At the DFT-PBEsol level, ZrGeN₂ (P4/mmm, No. 123) shows an electronic DOS in a window of about ±0.2 eV centered on the Fermi energy of 0.393 states/eV per atom, a mean Fermi velocity ⟨v_F⟩ of 7.017 10⁵ m/s, a VRH shear modulus G of 81.00 GPa, an E_VRH of 213.8 GPa, a stiffness matrix element C11 of 344.2 GPa and a stiffness matrix element C12 of 143.5 GPa.
At the DFT-PBE level, AuCuSn2 (Imm2) shows an electronic DOS in a window of about ±0.2 eV centered on the Fermi energy of 0.339 states/eV per atom.
At the DFT-PBEsol level, NbTiGa6 (C2/m) shows an electronic DOS in a window of about ±0.2 eV centered on the Fermi energy of 0.270 states/eV per atom.
According to DFT-PBEsol, RuCoSi₂ (P2₁, No. 4) ([010], [100] shear strain component = +2.4%) has an electronic DOS in a window of about ±0.2 eV centered on the Fermi energy of 0.614 states/eV per atom, a spin polarisation near the Fermi level of -11.76 %, a maximum spin magnetic moment on a single atom of 0.542 Bohr magnetons, a strain-induced change in total energy of 2.528 meV/atom and a shear stress of 2.779 GPa.
At the optB88-vdW level, Ta₂Mo₃Co₃ (Amm2, No. 38) (under an applied pressure of 3 GPa) shows an electronic DOS in a window of about ±0.2 eV centered on the Fermi energy of 1.242 states/eV per atom.
According to optB88-vdW, SnOS (P4/nmm) has an electronic DOS in a window of about ±0.2 eV centered on the Fermi energy of 0.508 states/eV per atom.
At the DFT (r2SCAN) level, Al₃N₂Sb (P3m1, No. 156) shows an electronic DOS in a window of about ±0.2 eV centered on the Fermi energy of 0.180 states/eV per atom.
At the DFT-PBEsol level, Sr₂BiTaO₆ (P4/mmm, No. 123) shows an electronic DOS in a window of about ±0.2 eV centered on the Fermi energy of 0.095 states/eV per atom.
At the DFT (r2SCAN) level, Co₂ZrSi₂ (I4/mmm, No. 139) ([100], [001] shear strain component = +2.25%) shows an electronic DOS in a window of about ±0.2 eV centered on the Fermi energy of 0.426 states/eV per atom.
At the PBE+SOC level, Ag₂PdSn (Pm, No. 6) ((001) plane strained biaxially by -2%) shows an electronic DOS in a window of about ±0.2 eV centered on the Fermi energy of 0.370 states/eV per atom.
In experiments on SrRuO3 (Pnma), the ordered moment is 1.4 μB (for Ru, at a low temperature, by neutron diffraction, on a powder). According to RPBE, SrRuO3 (I4/mcm) has an electronic DOS in a window of about ±0.2 eV centered on the Fermi energy of 0.425 states/eV per atom, a spin polarisation near the Fermi level of -37.90 % and a maximum spin magnetic moment on a single atom of 1.309 Bohr magnetons.
According to rev-vdW-DF2, BiTaTe₄ (P6̄m2, No. 187) has an electronic DOS in a window of about ±0.2 eV centered on the Fermi energy of 0.896 states/eV per atom.
At the DFT-PBE level, Fe₃PtNi₂ (C2/m, No. 12) shows an electronic DOS in a window of about ±0.2 eV centered on the Fermi energy of 0.615 states/eV per atom, a spin polarisation near the Fermi level of -48.01 % and a maximum spin magnetic moment on a single atom of 2.748 Bohr magnetons.
According to WC, Hf₂Zr₂CN₃ (R3m, No. 160) has an electronic DOS in a window of about ±0.2 eV centered on the Fermi energy of 0.283 states/eV per atom.
At the AM05 level, HfCd₂ (Fd3̄m, No. 227) shows an electronic DOS in a window of about ±0.2 eV centered on the Fermi energy of 1.223 states/eV per atom.
At the r²SCAN+SOC level, TaWO₄ (P6̄m2, No. 187) ((0001) plane strained biaxially by -0.75%) shows an electronic DOS in a window of about ±0.2 eV centered on the Fermi energy of 0.475 states/eV per atom.
Measurements on CrSb (hexagonal, P63/mmc) at ambient pressure find an ordered moment of 2.7 μB (for Cr, neutron diffraction). At the DFT-PBE level, CrSb (P6₃/mmc, No. 194) (under an applied pressure of 10 GPa) shows an electronic DOS in a window of about ±0.2 eV centered on the Fermi energy of 0.582 states/eV per atom, a mean Fermi velocity ⟨v_F⟩ of 4.351 10⁵ m/s, a spin polarisation near the Fermi level of 19.98 % and a maximum spin magnetic moment on a single atom of 2.589 Bohr magnetons.
According to DFT-PBEsol, a sheet of NbSSe has an electronic DOS in a window of about ±0.2 eV centered on the Fermi energy of 0.889 states/eV per atom and an average in-plane Young's modulus of the sheet of 90.42 N/m.
According to DFT (r2SCAN), Pb2NbWO6 (P4/mmm) (at 8 GPa) has an electronic DOS in a window of about ±0.2 eV centered on the Fermi energy of 0.332 states/eV per atom.
According to DFT (LDA), NaLiNb₂Se₆ (R32, No. 155) (remark: doubtful) has an electronic DOS in a window of about ±0.2 eV centered on the Fermi energy of 0.208 states/eV per atom.
At the DFT-PBE level, an ultrathin sheet of TiSTe (remark: doubtful) shows an electronic DOS in a window of about ±0.2 eV centered on the Fermi energy of 0.398 states/eV per atom.
According to DFT-PBE, Mn2CoNiSb2 (R3m) (-1.6% biaxial strain in the (11-20) plane) (remark: doubtful: the average over energy may be far from the value at the Fermi level itself, and can even change the other way) has an electronic DOS in a window of about ±0.2 eV centered on the Fermi energy of 0.392 states/eV per atom and a spin polarisation near the Fermi level of 88.65 %.
At the DFT-PBE level, HfZr (P-6m2) shows an electronic DOS in a window of about ±0.2 eV centered on the Fermi energy of 0.907 states/eV per atom and a mean Fermi velocity ⟨v_F⟩ of 3.159 10⁵ m/s.
According to DFT-PBEsol, simple cubic Si (under an applied pressure of 2.5 GPa) has an electronic DOS in a window of about ±0.2 eV centered on the Fermi energy of 0.415 states/eV per atom and a mean Fermi velocity ⟨v_F⟩ of 13.25 10⁵ m/s.
At the DFT (r2SCAN) level, Ni₂Ge (P6₃/mmc, No. 194) ((0001)-plane biaxial strain: +2%, cell clamped out of plane) shows an electronic DOS in a window of about ±0.2 eV centered on the Fermi energy of 0.629 states/eV per atom.
According to DFT-PBE, CuWO₃ (Pm3̄m, No. 221) has an electronic DOS in a window of about ±0.2 eV centered on the Fermi energy of 0.232 states/eV per atom.
According to DFT-PBE, BaTi₂SnS₆ (P4/mmm, No. 123) has an electronic DOS in a window of about ±0.2 eV centered on the Fermi energy of 0.268 states/eV per atom.
At the vdW-DF-C09 level, NbWS₄ (P6̄m2, No. 187) ((0001) plane strained biaxially by +0.8%) shows an electronic DOS in a window of about ±0.2 eV centered on the Fermi energy of 0.439 states/eV per atom, a strain-induced change in total energy of 2.117 meV/atom and a mean in-plane stress σ_∥ (positive = tensile) of 2.193 GPa.
At the r²SCAN+rVV10 level, MoReS₃Te (P3m1, No. 156) shows an electronic DOS in a window of about ±0.2 eV centered on the Fermi energy of 0.351 states/eV per atom.
At the rSCAN level, NdAu₂Si₂ (I4/mmm, No. 139) (remark: not the ground state) shows an electronic DOS in a window of about ±0.2 eV centered on the Fermi energy of 0.747 states/eV per atom, a spin polarisation near the Fermi level of 63.33 % and a maximum spin magnetic moment on a single atom of 2.851 Bohr magnetons.
According to DFT-PBEsol, Ag₄CuAl₅ (P6̄m2, No. 187) ([112̄0], [0001] shear strain component = +1.12%) has an electronic DOS in a window of about ±0.2 eV centered on the Fermi energy of 0.259 states/eV per atom, a strain-induced change in total energy of 0.259 meV/atom and a shear stress of 0.469 GPa.
At the DFT-PBE level, C15 ZrZn₂ shows an electronic DOS in a window of about ±0.2 eV centered on the Fermi energy of 1.231 states/eV per atom.